How well do first-principles methods describe LaCrO3 (Pnma)?

Formation energy. Calculations give -3.197 eV/atom with PBE+U, -3.187 eV/atom with DFT (r2SCAN), -2.774 eV/atom with DFT (PBE), -3.2 eV/atom with r2SCAN+U, -3.257 eV/atom with r2SCAN+rVV10 and -3.051 eV/atom with hybrid DFT (HSE06). Measurements give -1536 kJ/mol, or -3.184 eV/atom (formation enthalpy, 298.15 K, from solid-state cell emf measured at 875-1175 K).

Néel temperature. Calculations give 219 K with DFT (r2SCAN). In the lab it is 282 K.

Volume. Calculations give 11.62 Å³/atom with r2SCAN+rVV10, 11.91 Å³/atom with DFT (PBE), 11.74 Å³/atom with DFT (r2SCAN), 11.79 Å³/atom with r2SCAN+U, 12.27 Å³/atom with PBE+U and 11.69 Å³/atom with hybrid DFT (HSE06). Experiment gives 11.68 Å³/atom (11 K, diffraction) and 11.76 Å³/atom (293 K, diffraction).

Lattice thermal conductivity at 300 K. Calculations give 6.1 W/(m K) with r2SCAN+U. Experiment gives 0.04 W/(cm K), or 4 W/(m K) (thermal conductivity, perovskite).

Band gap. Calculations give 1.45 eV with DFT (PBE), 2.46 eV with r2SCAN+rVV10, 2.46 eV with DFT (r2SCAN), 2.92 eV with r2SCAN+U, 3.85 eV with r2SCANh and 4.41 eV with hybrid DFT (HSE06). In the lab it is 3.4 eV (optical gap, orthorhombic, optical measurement).

Density. Calculations give 6.79 g/cm³ with hybrid DFT (HSE06), 6.83 g/cm³ with r2SCAN+rVV10, 6.76 g/cm³ with DFT (r2SCAN), 6.73 g/cm³ with r2SCAN+U and 6.66 g/cm³ with DFT (PBE). In the lab it is 6.74 g/cm³ (perovskite), 6.773 g/cm³ (perovskite, from unit-cell volume) and 6770 kg/m³, or 6.77 g/cm³ (298 K, from lattice constants).